{"compound": "hexagonal ordered W0.5Mo0.5SeTe", "space_group": "#187", "system": "neutral interstitial lithium atom, 24-atom cell, from the pure elements", "method": "SevenNet-l3i5 (machine-learned potential)", "remark": "doubtful: it includes the strain energy of another functional's geometry", "defect formation energy [eV]": -0.58}
{"compound": "orthorhombic MoW2TaSe8", "space_group": "#25", "system": "neutral tungsten monovacancy (site 2 of 2), 24-atom cell, from the pure elements", "method": "PBE", "remark": "doubtful: it includes the strain energy of another functional's geometry", "defect formation energy [eV]": 4.22}
{"compound": "triclinic ordered In0.25Ga0.75Te0.25Se0.75", "space_group": "#1", "system": "neutral selenium on the tellurium site (site 1 of 2), 32-atom cell, from the pure elements", "method": "LDA", "remark": "doubtful: it includes the strain energy of another functional's geometry", "defect formation energy [eV]": -0.39}
{"compound": "trigonal HgCd2SeTe2", "space_group": "#156", "system": "neutral mercury on the selenium site, 24-atom cell, from the pure elements", "method": "MACE-MPA-0 (machine-learned potential)", "defect formation energy [eV]": 2.15}
{"compound": "monoclinic CSi3", "space_group": "#6", "system": "neutral interstitial oxygen atom, 24-atom cell, C-rich", "method": "LDA", "remark": "doubtful: it includes the strain energy of another functional's geometry", "defect formation energy [eV]": -3.71}
{"compound": "Rh2ZnO4 spinel", "system": "neutral rhodium monovacancy, 56-atom cell, from the pure elements", "method": "PBE", "defect formation energy [eV]": 0.77}
{"compound": "tetragonal ordered Ba0.5Sr0.5TiO3", "space_group": "#107", "system": "neutral titanium monovacancy, 30-atom cell, from the pure elements", "method": "MACE-MPA-0 (machine-learned potential)", "defect formation energy [eV]": 13.77}
{"compound": "trigonal ordered Sn0.5Si1.5Ge3Pb", "space_group": "#157", "system": "neutral lead on the silicon site (next to 3 Ge and 1 Pb), 36-atom cell, from the pure elements", "method": "PBEsol", "defect formation energy [eV]": 0.19}
{"compound": "trigonal Ag2Li", "space_group": "#164", "system": "neutral interstitial oxygen atom, 27-atom cell, Li-rich", "method": "PBE", "remark": "doubtful", "defect formation energy [eV]": -2.84}
{"compound": "tetragonal AlCu3", "space_group": "#123", "system": "neutral copper on the aluminum site, 32-atom cell, Al-rich", "method": "PET-OMat-S (machine-learned potential)", "defect formation energy [eV]": 0.94}
{"compound": "Au", "space_group": "Fm-3m", "system": "neutral N interstitial, 27-atom cell, from the pure elements", "method": "PBE", "remark": "doubtful", "defect formation energy [eV]": 4.06}
{"compound": "ScTiN2", "space_group": "Pmmn", "system": "neutral N vacancy (next to 4 Sc and 2 Ti), 32-atom cell, from the pure elements", "method": "PET-OMat-S (machine-learned potential)", "defect formation energy [eV]": 3.40}
{"compound": "GeSb2Te4", "system": "neutral tellurium monovacancy (next to 3 Ge) in a sheet, 28-atom cell, from the pure elements", "method": "PBE", "defect formation energy [eV]": 1.71}
{"compound": "15R-SiC", "space_group": "R3m", "system": "neutral C vacancy (site 5 of 5), 70-atom cell, Si-rich", "method": "r²SCAN", "defect formation energy [eV]": 4.71}
{"compound": "NiAs-type PtSn", "space_group": "P63/mmc", "system": "neutral O interstitial, 32-atom cell, Sn-rich", "method": "PBE", "defect formation energy [eV]": 0.15}
{"compound": "trigonal ordered In0.5Ga1.5BP3", "space_group": "#156", "system": "neutral phosphorus monovacancy (site 1 of 6), 36-atom cell, from the pure elements", "method": "PBEsol", "defect formation energy [eV]": 2.44}
{"compound": "Nb", "space_group": "Im-3m", "system": "neutral Nb vacancy, 32-atom cell, from the pure elements", "method": "PBE", "remark": "doubtful: it includes the strain energy of another functional's geometry", "defect formation energy [eV]": 2.22, "experimental value": "Nb (Im-3m): vacancy formation energy = 2.65 eV (by positron annihilation)"}
{"compound": "hexagonal Co6MoTi", "space_group": "#187", "system": "neutral titanium on the cobalt site (site 2 of 2), 24-atom cell, from the pure elements", "method": "r²SCAN+rVV10", "remark": "doubtful: it includes the strain energy of another functional's geometry", "defect formation energy [eV]": -0.75}
{"compound": "trigonal ordered HfS1.5Se0.5", "space_group": "#156", "system": "neutral selenium monovacancy, 24-atom cell, from the pure elements", "method": "PBE+D3(BJ)", "defect formation energy [eV]": 3.72}
{"compound": "rhombohedral InLi4Na2Sb", "space_group": "#166", "system": "neutral sodium monovacancy, 32-atom cell, from the pure elements", "method": "PBEsol", "remark": "doubtful", "defect formation energy [eV]": 0.48}
{"compound": "rhombohedral ScMg", "space_group": "#166", "system": "neutral native magnesium interstitial, 32-atom cell, Sc-rich", "method": "r²SCAN", "remark": "doubtful: it includes the strain energy of another functional's geometry", "defect formation energy [eV]": 1.97}
{"compound": "rhombohedral Al5N2PAs2", "space_group": "#160", "system": "neutral aluminum monovacancy (site 4 of 5), 30-atom cell, from the pure elements", "method": "PBE+D3(BJ)", "remark": "doubtful: it includes the strain energy of another functional's geometry", "defect formation energy [eV]": 2.41}
{"compound": "orthorhombic Hf2PbBaO6", "space_group": "#25", "system": "neutral native barium interstitial, 30-atom cell, from the pure elements", "method": "SevenNet-0+D3(BJ) (machine-learned potential)", "remark": "doubtful", "defect formation energy [eV]": 1.39}
{"compound": "trigonal AlIn5N6", "space_group": "#156", "system": "neutral nitrogen monovacancy (site 4 of 6), 36-atom cell, from the pure elements", "method": "MACE-MPA-0 (machine-learned potential)", "defect formation energy [eV]": 1.94}